DFT results

Q: What does DFT-r2SCAN give for V6IrAs [Pm-3]?
A: The shortest V–V bond length is 2.36 Å, the V–As nearest-neighbor distance is 2.65 Å and the V–Ir nearest-neighbor distance is 2.65 Å.

Q: What does DFT-r2SCAN give for Y3RhPt2Ga2Sn [Amm2]?
A: The imaginary part of the dielectric constant due to interband transitions at 3 eV is 15 and the imaginary part of the dielectric constant due to interband transitions at 5 eV is 8.6.

Task: estimate the r2SCAN+U result for Ba2MnO4 [Pnma].
Answer: principal component of the electric field gradient at the manganese site -9.82 ×10²¹ V/m², Mn-site field-gradient asymmetry parameter 0.57, abs(CQ) for Mn 78.3 MHz and highest NQR transition frequency for Mn 22.2 MHz

Q: What does DFT-HSE06 give for Cs2YbF5 [C2/m]?
A: The theoretical VBM–CBM gap is 6.63 eV.

Q: What does DFT-r2SCAN give for Nb3Mn [Fm-3m]?
A: The E_form is 0.07 eV atom⁻¹.

Task: estimate the DFT-r2SCAN result for Ni2TaIn [P4/mmm].
Answer: unscreened Drude plasma frequency ħω_p 4.57 eV, minimum principal-axis bare plasma energy ħω_p,min 4.29 eV, first (lowest) plasmon energy 12.41 eV, solar absorptivity of the opaque material 49 %, luminous transmittance of a 10 nm thick film 24 % and spectral width of the indefinite-permittivity range 0.00 eV

Task: estimate the r2SCAN+rVV10 result for Y8CAs3Se3 [R-3m].
Answer: mean atoms-in-molecules (AIM) basin volume for Y 18.3 Å³, mean atoms-in-molecules (AIM) basin volume for C 22.6 Å³, mean atoms-in-molecules (AIM) basin volume for As 34.1 Å³ and mean atoms-in-molecules (AIM) basin volume for Se 32.9 Å³

Q: What does r2SCAN+U+rVV10 give for C4H6MnO5 [Pna21]?
A: The principal component of the electric field gradient at the manganese site is -3.18 ×10²¹ V/m², the Mn-site field-gradient asymmetry parameter is 0.37, the abs(CQ) for Mn is 25.4 MHz and the highest NQR transition frequency for Mn is 7.42 MHz.

Q: What does DFT-r2SCAN give for La3Mg4Sn4 [Immm]?
A: The hydrostatic bulk modulus is 50.3 GPa.

Q: What does r2SCAN+U give for SrCoO3 [Pna21]?
A: The net magnetic moment μ is 0.00 μ_B/atom.
Experimentally, SrCoO3 (cubic perovskite, Pm-3m) has a saturation moment per atom of 0.5 μB.

Task: estimate the r2SCAN+U result for Bi2FeAlO6 [R3].
Answer: paramagnetic Curie temperature θp -61 K

Q: What does r2SCAN+rVV10 give for C16H12N4O4Zn [C2/c]?
A: The hydrostatic bulk modulus is 18.6 GPa.

Q: What does r2SCAN shifted to the HSE06 gap give for Ca4N2Se [Cmcm]?
A: The refractive index in the long-wavelength limit is 2.38, the high-frequency dielectric constant is 5.66, the optical constant n at 589 nm is 2.70, the birefringence in the long-wavelength limit is 0.045, the birefringence at 589 nm is 0.016 and the direct absorption onset at α = 1 μm⁻¹ is 1.98 eV.

Q: What does DFT-r2SCAN give for Ba6Ir2Au [P-31m]?
A: The CIE 1976 lightness is 66, the CIELAB red-green coordinate a* is 4, the CIELAB b* is -2 and the C* value in CIELAB color space is 5.

Task: estimate the r2SCAN+rVV10 result for Cs2AgTaS4 [Fddd].
Answer: mean Bader charge on cesium atoms 0.83 e, mean Bader charge on silver atoms 0.33 e, mean Bader charge on tantalum atoms 2.01 e and mean Bader charge on sulfur atoms -1.00 e

Q: What does DFT-r2SCAN give for Sc3MgPd4 [I4/mmm]?
A: The bulk modulus K is 115 GPa.